{"formula": "cubic CaSiO3 perovskite", "xc": "AFQMC", "bulk modulus [GPa]": 242, "observed": "bulk modulus = 236 GPa (cubic perovskite, 300 K, isothermal, compression)"}
{"formula": "brookite TiO2", "sg": "Pbca, orthorhombic", "case": "+1.6% uniaxial strain along [001]", "xc": "GFN1-xTB (tight binding)", "average volume per atom [A^3/atom]": 9.7, "observed": "unstrained TiO2 (Pbca): volume = 10.72 Å³/atom (diffraction)"}